Calculated properties

r2SCAN run on CsY2Ag3S5 (Cmcm) finished: cell volume per atom = 23.8 Å3/atom
r2SCAN run on BaPtGe (P213) finished: cell volume per atom = 26.1 Å3/atom [expt.: volume = 25.59 Å³/atom (diffraction)]
HSE06 run on RbSc2Br6 (C2/m) finished: calculated electronic band gap = 1.54 eV
r2SCAN run on Tl3Sc2CrS6 (C2/m) finished: energy separation to the next valence band of the same spin = 0.83 eV